According to AM05, B2 MnZn in Pm-3m has a magnetic moment of 0.00 μB/atom.

In the lab, BaFCl (P4/nmm) at ambient pressure shows a volume of 23.56 Å³/atom (diffraction). At the GGA-PBE level, matlockite-type BaFCl (at 4.5 GPa) shows a mean atomic volume of 22.1 Å³ per atom.

According to GGA-PBE, cubic Laves phase Co2Nb (-2.25% biaxial strain in the (110) plane, other dimensions held) has a mean nearest-neighbor separation of 2.458 angstrom, a minimum first-shell distance around Nb of 2.716 angstrom and a maximum distance from Nb to its first-shell neighbors of 2.879 angstrom.

According to PET-OMat-S (machine-learned potential), orthorhombic InAuNiZr2 in Cmmm, No. 65 (+3.6% shear strain between [001] and [010]) has an E_strained − E_unstrained of 4.737 meV/atom and a σ_shear of 2.202 GPa.

At the BLYP level, tetragonal Cu3Ir3V2 in P-4m2, No. 115 (at 20 GPa) shows a computed electronic band gap of 0.00 eV.

According to rev-vdW-DF2, monoclinic zinc tin nitride (ZnSnN2) in Cm, No. 8 (remark: doubtful: it includes the strain energy of another functional's geometry) has an energy difference ΔE with respect to the Pna21 ordered configuration of 112.8 meV/atom.

According to GGA-PBE, orthorhombic ordered Sb0.5P0.5AsGa in Imm2, No. 44 has a mean atomic volume of 26.4 Å³ per atom.

At the GGA-PBE level, cubic Pt7Cu in Fm-3m, No. 225 (+0.5% uniaxial strain along [110]) shows a DOS near EF (about ±0.2 eV) of 1.171 states/eV per atom.

At the LDA level, TiNbCo6 in P4/mmm shows a DOS near EF (about ±0.2 eV) of 1.177 states/eV per atom.

According to GGA-PBE, Pd3Nb2Se8 in Pbam (-3.6% biaxial strain in the (010) plane) has a unit-cell parameter a of 10.83 angstrom, a b of 15.91 angstrom, a c-axis lattice parameter of 3.482 angstrom, a density of 6.294 g cm⁻³, a mean nearest-neighbor separation of 2.491 angstrom and a minimum first-shell distance around Se of 2.464 angstrom.

Measurements on unstrained InSe (P-6m2) find a highest zone-centre phonon of 226 cm⁻¹ (Raman scattering). At the PBE+D3(BJ) level, epsilon-indium monoselenide (-1.5% biaxial strain in the (0001) plane) (remark: without LO-TO splitting) shows a highest phonon wavenumber at q = 0 (without LO–TO splitting) of 231 cm⁻¹.

When YPtSb (F-43m) is measured, the volume is 23.05 Å³/atom (diffraction). According to GGA-PBE, cubic yttrium platinum antimonide (YPtSb) in F-43m, No. 216 has a mean atomic volume of 24.1 Å³ per atom.